We ran mBJ on ScInS₃ (space group P2/m, #10) and found that its calculated energy gap is 1.54 eV. We ran DFT (PBEsol) on YAgAl (space group P6₃/mmc, #194) (lattice fixed to that of YZnAl) and found that its calculated energy gap is 0.00 eV. When MgAs₂O₆ (space group P4̄2₁m, #113) is calculated with HSE06 hybrid DFT, the calculated energy gap is 1.95 eV. When Ga2GeTe (space group Aem2) is calculated with HSE06 hybrid DFT, the calculated energy gap is 0.67 eV. When C10H8Br2F2N2Ni (space group P-1) (at 0.5 GPa) is calculated with DFT-LDA, the calculated energy gap is 1.29 eV. Experimentally, unstrained BeO (wurtzite, P63mc) has a band gap of 10.6 eV. When BeO (space group P4₂/mnm, #136) (ε = -3% along [100], all other strain components zero) is calculated with r2SCANh, the calculated energy gap is 9.32 eV. When GeFBr (space group P2₁/m, #11) (lattice fixed to that of SnFBr) is calculated with HSE06 hybrid DFT, the calculated energy gap is 3.89 eV. We ran DFT-LDA on Pb₃CdSSe₃ (space group Imm2, #44) (-1% [100] uniaxial strain) and found that its calculated energy gap is 0.59 eV.